Simulation summary

formula	method	volume [Å³/atom]	experiment
fcc Pd	vdW-DF-cx	14.7	volume 14.71 Å³/atom (diffraction)